crystal & space group & case & experiment & functional & remark & highest phonon wavenumber at q = 0 (without LO–TO splitting) [1/cm] \\
\hline
NaNCO & R3m & - & - & DFT (r2SCAN) & without LO-TO splitting & 2274 \\
AgRbF3 & Pm-3m & uniaxial [111] strain of +1%, laterally clamped & unstrained AgRbF3 (tetragonal distorted perovskite, I4/mcm): highest zone-centre phonon = 477 cm⁻¹ (powder, 300 K, Raman) & DFT (r2SCAN) & without LO-TO splitting & 431 \\
HgCaOS & P63mc & +0.8% (0001) biaxial strain & - & SevenNet-0 (machine-learned potential) & without LO-TO splitting & 462 \\
CuTa & P-6m2 & - & - & PET-OMat-S (machine-learned potential) & without LO-TO splitting & 214 \\
wurtzite InAs & - & - & InAs (P63mc): highest zone-centre phonon = 217.2 cm⁻¹ (nanostructure, 78 K, Raman scattering) & PBE+D3(BJ) & without LO-TO splitting & 219 \\
stishovite (SiO2) & P42/mnm & -1.2% uniaxial strain along [110] & unstrained SiO2 (P42/mnm): highest zone-centre phonon = 966.2 cm⁻¹ (Raman) & DFT-PBE & without LO-TO splitting & 919 \\
InGa3O6 & R3 & +2.4% uniaxial strain along [0001], other dimensions held & - & GFN1-xTB (tight binding) & without LO-TO splitting & 515 \\
ordered MoSi1.5Ge0.5 & Amm2 & - & - & PET-OMAD-S (machine-learned potential) & without LO-TO splitting & 388 \\
ordered Mg0.5Zn1.5CuO3 & R3 & - & - & SevenNet-l3i5 (machine-learned potential) & without LO-TO splitting & 491 \\
ZnBeSe2 & P3m1 & under +3% shear between [1-100] and [0001] & - & PET-OMat-S (machine-learned potential) & without LO-TO splitting & 494 \\
SnCd3Te4 & Pm-3m & - & - & PET-OMat-S (machine-learned potential) & without LO-TO splitting & 102 \\
L10 GaTi & - & [001] axis strained uniaxially by +1.2% & - & MACE-MPA-0 (machine-learned potential) & without LO-TO splitting & 237 \\